B1 AlN by HSEsol => computed minimum direct band gap 7.225 eV [measured: AlN (F-43m): smallest direct gap 5.93 eV (film, spectroscopic ellipsometry)]
Sc₂InN₃ (P3̄m1) by HSE06 => computed minimum direct band gap 3.352 eV
AlTaO₄ (P2/c) by HSE06@PBE => computed minimum direct band gap 5.768 eV
Sb₂Se₃ (Pnma), atomically thin sheet, 1 monolayer by PBE0@PBE => computed minimum direct band gap 1.986 eV [measured: bulk Sb2Se3 (orthorhombic, Pnma): smallest direct gap 1.17 eV (298 K)]
HfZrO4 (Pmmn), (100) surface, 8.9 Å film by PBE => computed minimum direct band gap 3.159 eV
Ge₃H, atomically thin sheet by PBEsol => computed minimum direct band gap 0.420 eV
ordered Mg₀.₂Hg₀.₈Te(100) (I4̄m2), 9.2 Å thin film by PBE => computed minimum direct band gap 1.137 eV
In₂AlSb₂As(112̄0) (P3m1), 4.4 Å thin film by LDA => computed minimum direct band gap 1.486 eV